DFT results

formula; symmetry; case; functional; remark; result; experimental value
tetragonal Os₂CsO₆; I4₁/amd; N_O, 1 in 24; DFT-r2SCAN; -; "a-axis lattice constant 7.178 Å; c lattice constant 10.15 Å; average distance from the dopant site to its 2 nearest neighbors 1.779 Å; per-atom volume change ΔV/V_0 -0.027 %"; -
CoFe; -; (100) film, about 8 Å thick, with Mn for the outermost Fe; DFT (LDA); doubtful; spin polarisation in the vicinity of the Fermi level -66.19 %; -
GeSi4C4Sn; Cm; P substituting for Si (site 1 of 4), 1 in 12; DFT-r2SCAN; doubtful; density of states N(E) averaged over approximately E_F ± 0.4 eV 0.128 states/eV per atom; -
ordered Sc₀.₅Al₀.₅N; -; (112̄0)-oriented film, about 9 Å thick ({110} on the underlying cubic axes); DFT-PBE; -; "a-axis lattice constant 5.247 Å; unit cell dimension b 5.296 Å; average nearest-neighbor distance 1.996 Å; out-of-plane distance between the outermost atoms 7.768 Å"; -
Pt₄Ru; -; (001)-oriented film, about 14 Å thick ({110} on the underlying cubic axes), with Au for the outermost Pt; PBEsol+SOC; -; work function 4.8 eV; -
SnSi2Ge3; Cmc21; -; GFN1-xTB (tight binding); -; "polycrystalline longitudinal sound velocity 5.166 km s⁻¹; transverse wave speed c_T in a polycrystalline solid 2.697 km s⁻¹; Debye temperature derived from elastic moduli 309.7 K"; -
cubic Rb₂GeF₆; -; -; SevenNet-0 (machine-learned potential); -; average volume per atom 19 Å^3/atom; Rb2GeF6 (P63mc): volume = 16.35 Å³/atom (diffraction)
tetragonal ordered Sc₀.₅In₀.₅N; P4/mmm; -; SevenNet-0 (machine-learned potential); -; average volume per atom 12 Å^3/atom; -
FeSi-type RuSi; P2₁3; Ga_Si, 1 in 16; PET-OMAD-S (machine-learned potential); -; substitution energy 0.9 eV; -
Hf2ZrTiO8; P-42m; -; DFT-HSE06; -; calculated energy gap 5.1 eV; -
(112̄0)-oriented trigonal SnSeTe surface; P3m1; 8.3 Å film; DFT-PBE; -; work function 4.6 eV; -
TiSi; Cmmm; (010) surface, 4.2 Å film; DFT-r2SCAN; -; work function 3.6 eV; -